Calculated properties

Sr2AgHgBi2 in P3m1, +1.5% biaxial strain in the (0001) plane; r²SCAN; cell parameter a 4.991 Å; cell parameter along the c axis 17.91 Å; D_calc 7.750 g/cc; avg. NN distance r_NN 3.129 Å; minimum first-shell coordination distance d_min of Ag 2.887 Å; d_max from Ag to its first coordination shell 2.888 Å
monoclinic Gd3SbO3 in C2/m; PBEsol (remark: not the ground state); cell parameter a 13.19 Å; b 3.865 Å; cell parameter along the c axis 11.77 Å; D_calc 8.097 g/cc; avg. NN distance r_NN 2.369 Å; conventional-cell β 118.7 degrees [experiment: a = 13.272, b = 3.897, c = 11.878 Å (293 K, X-ray diffraction, on the paper's own axes)]
triclinic C9H7Sb3 in P-1; HSE06+D3(BJ) (remark: doubtful: it includes the strain energy of another functional's geometry); E_form 0.46 eV/atom
monoclinic Mn2PbHgTe4 in C2/m, lattice parameters set to HgPbZn2Te4 values; LDA; magnetic moment per atom 1.09 μ_B/atom